According to DFT-PBEsol, cubic scandium mononitride has a formation energy from the elements of -2.07 eV/atom. Experiment gives it a formation enthalpy of -1.474 eV/atom (single crystal, 298 K).
At the hybrid DFT (HSE06) level, cubic SnCoTi (F-43m, no. 216) shows a V/N of 18.0 Å³/atom. As measured, it has a volume of 18.08 Å³/atom (diffraction).
According to BEEF-vdW, L12 CrPt3 (Pm-3m) has a formation energy from the elements of -0.25 eV/atom.
At the r2SCANh level, trigonal Cd2SrSb2 (P-3m1, no. 164) shows a formation energy from the elements of -0.69 eV/atom.
At the CAM-B3LYP level, orthorhombic InSmBa2Se5 (Cmc2_1, no. 36) (structure from r2SCAN with the rVV10 vdW correction) (remark: 4f levels left out) shows a calculated VBM–CBM gap of 4.48 eV.
At the PBE0 level, tetragonal lithium metaaluminate (LiAlO2) (P4_12_12, no. 92) shows an a-axis lattice constant of 5.168 Å and a c-axis length of 6.234 Å. When LiAlO2 (P41212) is measured, a = 5.169, c = 6.267 Å (γ).
At the r2SCAN+rVV10 level, orthorhombic Gd2Ba3P4S16 (Pbcn, no. 60) shows a Gd spin moment of 6.97 Bohr magnetons.
At the LAK level, γ-cuprous iodide (F-43m, no. 216) shows a polycrystalline shear modulus G of 14.0 GPa, an E (polycrystalline average) of 37.6 GPa, an isotropic transverse contraction ratio of 0.337, an elastic tensor component C11 of 51.0 GPa, an elastic tensor component C12 of 32.2 GPa and an elastic tensor component C13 of 32.2 GPa. Experimentally, it has a C11 of 45.1 GPa (sphalerite) and a C12 of 30.7 GPa (sphalerite).
According to r2SCAN+rVV10, rock salt thorium nitride (Fm-3m, no. 225) has a cohesive energy E_coh of 7.37 eV/atom. When ThN (Fm-3m) is measured, the cohesive energy is 1426 kJ/mol (heats of formation).
At the DFT (r2SCAN) level, alpha-SnO (P4/nmm) shows a cohesive energy E_coh of 4.41 eV/atom. In the lab, SnO (P4/nmm) shows a cohesive energy of 833 kJ/mol (heats of formation).
According to vdW-DF2, rhombohedral thallium bismuth ditelluride (TlBiTe2) (R-3m, no. 166) has a formation energy from the elements of -0.33 eV/atom.
According to PBE0, tetragonal Au2Sc (I4/mmm, no. 139) has a V/N of 18.3 Å³/atom.